| formula | symmetry | case | theory | remark | result | expt. |
|---|---|---|---|---|---|---|
| wurtzite MgO | P63mc | +3% biaxial strain in the (11-20) plane | DFT-PBEsol | - | volume 12.2 Å³ per atom | unstrained MgO (Fm-3m): volume 9.31 Å³/atom (296 K, diffraction) |
| CuAsF4 | #65 | under 8 GPa pressure | DFT-PBE | - | largest spin moment on one atom 0.000 μB | - |
| ZrSn3S8 | - | 2D sheet, both in-plane lattice constants changed by +2.4% | DFT (LDA) | - | hole mass (harmonic mean over directions) 0.387 m_e | - |
| Al2In2BiAs2Sb | #25 | - | rSCAN | doubtful: it includes the strain energy of another functional's geometry | energy of formation -0.27 eV per atom | - |
| L10 TiGa | P4/mmm | - | PET-MAD-S 1.6 (machine-learned potential) | without LO-TO splitting | top optical phonon 269 cm⁻¹ | - |
| CrMnTe2 | #164 | - | MACE-MPA-0 (machine-learned potential) | doubtful: it relaxed to a cell whose proportions differ from the given one's by over 8% | volume 23.5 Å³ per atom | - |
| Hg2BiBr | #166 | - | MACE-MPA-0 (machine-learned potential) | - | volume 30.8 Å³ per atom | - |
| TiBiSc2O6 | #146 | - | LAK | - | computed band gap 0.76 eV | - |
| IrNiGe2 | Pmn21 | +3% biaxial strain in the (001) plane | DFT-PBE | - | longest distance from Ir to its first shell of neighbours 2.984 Å; strain normal to the (001) plane -3.441 % | - |
| Cd3ZnSeTe3 | #160 | under 1 GPa pressure | DFT-r2SCAN | - | mean electron mass 0.10 electron masses | - |
| GaAl2P2As | Imm2 | +1.5% shear strain between [001] and [100] | DFT-PBE | without LO-TO splitting | top optical phonon 428 cm⁻¹ | - |
| InGaB2N4 | Pm | - | DFT-r2SCAN | - | volume 10.5 Å³ per atom | - |